Calculated properties

PBE gives a sheet of ScSbSeTe2 (remark: doubtful) an electron affinity χ of 3.55 eV.
r2SCAN gives epsilon-W2C (biaxial ε_∥ = +2.4%, (10-10) plane) a density of states within about 0.2 eV of the Fermi energy of 0.579 states/eV per atom, a strain energy of 26.79 meV/atom and a mean biaxial stress (tension positive) of 13.82 GPa.
AM05 gives Pd2Si (P6_3/mmc) (at 1.5 GPa) an atomic volume of 13.6 Å³/atom. As measured, Pd2Si (P-62m) at ambient pressure has a volume of 13.94 Å³/atom (diffraction).
PBEsol predicts that Ni2Si (Pnma) (+3% biaxial strain in the (001) plane, other dimensions held) has a density of states within about 0.4 eV of the Fermi energy of 0.436 states/eV per atom, a strain energy of 25.71 meV/atom and a mean biaxial stress (tension positive) of 12.19 GPa.
PBE predicts that In2NAs (Pmn21) (+3.6% biaxial strain in the (001) plane) has a mean biaxial stress (tension positive) of 4.316 GPa.
vdW-DF2 predicts that B2NSb (Cmm2) has a density of states within about 0.2 eV of the Fermi energy of 0.231 states/eV per atom and a Fermi-surface average of v_F of 6.443 10⁵ m/s.
PBEsol predicts that TiMoAlC (P-3m1) (+3% biaxial strain in the (0001) plane) has a softest optical mode frequency at q = 0 (negative if unstable) of 94.26 cm^-1.
LDA gives anatase HfO2 an atomic volume of 13.5 Å³/atom. Experiment gives HfO2 (P21/c) a volume of 11.53 Å³/atom (diffraction).
r2SCAN gives Ruddlesden–Popper Ba3Sn2O7 a G_Hill of 68.48 GPa, an aggregate Young's modulus Y (VRH) of 173.8 GPa, a C11 of 230.8 GPa, a C12 of 68.79 GPa and a C13 of 76.62 GPa.
PBE predicts that BaGa5 (P6/mmm) has an E_form of -0.30 eV per atom.
PBE gives HfSi2O6 (C2) (remark: doubtful) a hole effective mass m_h* harmonically averaged over directions of 3.889 m₀.
PET-OMAD-S (machine-learned potential) predicts that Sc2PbSe4 (Pnma) has an atomic volume of 23.8 Å³/atom.
PET-OMAD-S (machine-learned potential) gives ordered Ga0.5Al0.5P (P3m1) a compression modulus of 80 GPa.
PBE+D3(BJ) gives SnCdO2 (P4/nmm) an E_form of -1.05 eV per atom.
LAK gives MgMn5Ir2 (Amm2) a magnetic moment of 2.46 μB/atom.
PBEsol gives PtCo5Si3 (Amm2) an E_form of -0.39 eV per atom.
MACE-MPA-0 (machine-learned potential) gives ReB4 (Immm) ((010)-plane biaxial strain: +2.25%, cell clamped out of plane) a strain energy of 19.97 meV/atom and a mean biaxial stress (tension positive) of 16.21 GPa.
revPBE predicts that Li2PbO2 (C2/c) has a computed band gap of 2.50 eV.
LDA gives AgGaS2 (Amm2) (remark: doubtful: it includes the strain energy of another functional's geometry) an E_form of -0.44 eV per atom. Experimentally, AgGaS2 (I-42d) has a formation enthalpy of -302.8 kJ/mol (298 K, EMF).
r2SCAN gives Sc3Y3AlN7 (Cm) a m_e* of 0.26 m₀.
SevenNet-0 (machine-learned potential) predicts that Pd (Im-3m) has an atomic volume of 15.6 Å³/atom. Measurements on Pd (Fm-3m) find a volume of 14.75 Å³/atom (diffraction).
PET-OMat-S (machine-learned potential) predicts that BaSrNiWO6 (F-43m) (ε_[001] = -1.6%, uniaxial) has an atomic volume of 13.2 Å³/atom.
PBEsol predicts that HfSi4C5 (P3m1) has an E_form of -0.14 eV per atom.
MEAM (force field) predicts that Mn2Fe3Co7 (Fmmm) has a compression modulus of 200 GPa.
PET-MAD-S 1.6 (machine-learned potential) predicts that Ti3MoSi4 (Pm) (ε_[010] = +3%, uniaxial) has an atomic volume of 14.6 Å³/atom.
PBE+D3(BJ) predicts that CdGa2As2 (Cmmm) has an atomic volume of 20.5 Å³/atom.
LDA predicts that CaMnSnO4 (Imma) (uniaxial [100] strain of +3%, laterally clamped) (remark: doubtful) has a density of states within about 0.4 eV of the Fermi energy of 0.159 states/eV per atom and an electron spin polarization in an energy window around E_F of 58.52 %.
PET-MAD-S 1.6 (machine-learned potential) predicts that WSiC2 (P6_3mc) (biaxial ε_∥ = -3.6%, (10-10) plane) has a strain energy of 45.05 meV/atom and a mean biaxial stress (tension positive) of -17.49 GPa.
PBEsol predicts that In2ScAlN4 (Pm) has a G_Hill of 56.92 GPa and an aggregate Young's modulus Y (VRH) of 151.6 GPa.
PET-OMat-S (machine-learned potential) gives Zr2Rh (I4/mcm) (-2.25% biaxial strain in the (001) plane) (remark: without LO-TO splitting) a highest optical phonon frequency at Γ of 208 cm^-1.
PBEsol gives Mg6CoNi2 (P2) a unit cell dimension a of 5.120 angstrom, a b-axis lattice constant of 13.10 angstrom, a cell parameter along the c axis of 5.127 angstrom, a ρ_calc of 3.577 g/cc, a mean nearest-neighbour distance of 2.613 angstrom and a ∠(a, c) of the conventional cell of 119.6 degrees.
PET-OMat-S (machine-learned potential) gives GaSb (F-43m) (on the lattice of InSb) an aggregate compressional wave velocity V_P of 3.181 km/s, a polycrystalline shear wave velocity of 2.201 km/s and a θ_D from the mean sound velocity of 214.9 K. As measured, unstrained GaSb (zincblende, F-43m) has a Debye temperature of 269 K (calorimetric, low-temperature limit).